{"compound": "Ca2NF", "space_group": "Fd-3m", "method": "PBEsol", "static ε_r": 19.4}
{"compound": "BSiAsN4", "space_group": "R3", "method": "PBEsol", "static ε_r": 8.4}
{"compound": "Na3KRb2Cs2S4", "space_group": "Fmm2", "method": "PBEsol", "static ε_r": 9.9}
{"compound": "rutile GeO2", "space_group": "P42/mnm", "system": "uniaxial strain ∥ [110]: +1%", "method": "PBEsol", "static ε_r": 14.4, "experimental value": "unstrained GeO2 (P42/mnm): static permittivity 14.5 (single crystal, in the basal plane, infrared reflectance)"}
{"compound": "Al2GaScN4", "space_group": "Pmm2", "system": "(001) biaxial strain, ε = +1%", "method": "PBEsol", "static ε_r": 10.5}
{"compound": "GeSi6C7", "space_group": "I-4m2", "method": "PBEsol", "remark": "doubtful", "static ε_r": 10.5}
{"compound": "CaB2S4", "space_group": "Cccm", "method": "PBEsol", "static ε_r": 9.1}
{"compound": "AgLuFr2Br6", "space_group": "Fm-3m", "system": "uniaxial strain ∥ [110]: +0.75%", "method": "r2SCAN", "static ε_r": 9.0}
{"compound": "Na3H2At", "space_group": "I4/mmm", "system": "+1% biaxial strain in the (001) plane", "method": "PBEsol", "static ε_r": 10.5}
{"compound": "MgBaBO3F", "space_group": "P-6", "method": "PBEsol", "static ε_r": 9.1}
{"compound": "SrBaTe2", "space_group": "P4/mmm", "method": "r²SCAN+D3(BJ)", "static ε_r": 11.4}
{"compound": "pyrochlore Ti2Lu2O7", "system": "pressure: 3 GPa", "method": "r2SCAN", "static ε_r": 174.7}
{"compound": "HgBaO2", "space_group": "P63/mmc", "method": "PBEsol", "static ε_r": 8.5}
{"compound": "YK2O6I", "space_group": "Fm-3m", "method": "r2SCAN", "static ε_r": 12.3}
{"compound": "Sb2GeO5", "space_group": "Cmc21", "method": "PBEsol", "static ε_r": 34.2}
{"compound": "ScLu2F9", "space_group": "R-3", "method": "r2SCAN", "static ε_r": 13.3}